Simulation summary

[r2SCAN+D3(BJ)] C2N2 (No. 61), external pressure of 2 GPa: calculated smallest direct gap = 4.393 eV
[r2SCAN+D3(BJ)] ZnCd3SeTe3 (No. 160): calculated smallest direct gap = 0.922 eV
[LDA] K4SiGeSb4 (No. 23): calculated smallest direct gap = 0.238 eV
[HSE06] PoAlGaO4 (No. 119): calculated smallest direct gap = 2.138 eV
[GAM] B3N2P (No. 119), biaxial ε∥ = +0.75%, (110) plane: calculated smallest direct gap = 1.822 eV
[r2SCAN] ScGaN2 (P3m1), -3% uniaxial strain along [1-100]: calculated smallest direct gap = 2.649 eV
[GW (G0W0 from r2SCAN)] PdTeO3 (No. 11), (001) in-plane biaxial strain of +1%, no out-of-plane cell relaxation: calculated smallest direct gap = 2.222 eV
[LDA] SnCu2MgTe4 (No. 121) (remark: doubtful: the gap is so narrow that the bands may be crossed or inverted): calculated smallest direct gap = 0.047 eV
[rVV10] Hf3S4Se2 (No. 8): calculated smallest direct gap = 0.953 eV
[LDA] CaF2 (Fm-3m), -1.5% uniaxial strain along [111]: calculated smallest direct gap = 7.648 eV; vs measured: unstrained CaF2 (Fm-3m): smallest direct gap = 12.1 eV (far-UV reflectance)
[HSE06] CaSrNI (No. 164), (0001) in-plane biaxial strain of -1.5%, no out-of-plane cell relaxation: calculated smallest direct gap = 3.100 eV
[HSE06] Mg2Cd3SeTe4 (No. 119), external pressure of 2 GPa: calculated smallest direct gap = 2.052 eV
[PBEsol] AlInLi2SeS3 (No. 1), biaxial ε∥ = +1.6%, (001) plane: calculated smallest direct gap = 2.608 eV
[LDA] InAl3P4 (R3m), on the lattice of InAl3As4: calculated smallest direct gap = 1.165 eV
[HSE06] Rb4HClBr2 (No. 10): calculated smallest direct gap = 4.685 eV
[HSE06] AgK3Rb2O2Te (No. 25): calculated smallest direct gap = 2.632 eV
[SCAN] GaIrTiSr (No. 216): calculated smallest direct gap = 1.068 eV
[r2SCAN+D3(BJ)] MgZn2Cl6 (C2/m), on the lattice of MgCd2Cl6: calculated smallest direct gap = 4.558 eV
[DD-RSH-CAM] Hg2Zn3S4Se (Imm2), on the lattice of Cd2Zn3S4Se: calculated smallest direct gap = 1.840 eV
[HSE06] chalcopyrite InAgS2, biaxial ε∥ = -1.5%, (001) plane: calculated smallest direct gap = 1.515 eV; vs measured: unstrained InAgS2 (chalcopyrite, I-42d): band gap = 1.9 eV (direct, at unspecified low temperature, electroreflectance)
[B1WC] AlPS4 (No. 82), biaxial ε∥ = +0.5%, (001) plane: calculated smallest direct gap = 3.780 eV
[TASK] SnGeSeTe (Pmn21): calculated smallest direct gap = 1.231 eV
[MS0] Hf2MgCaO6 (No. 44): calculated smallest direct gap = 4.429 eV
[rMGGAC] Be3HgTe4 (No. 38): calculated smallest direct gap = 1.878 eV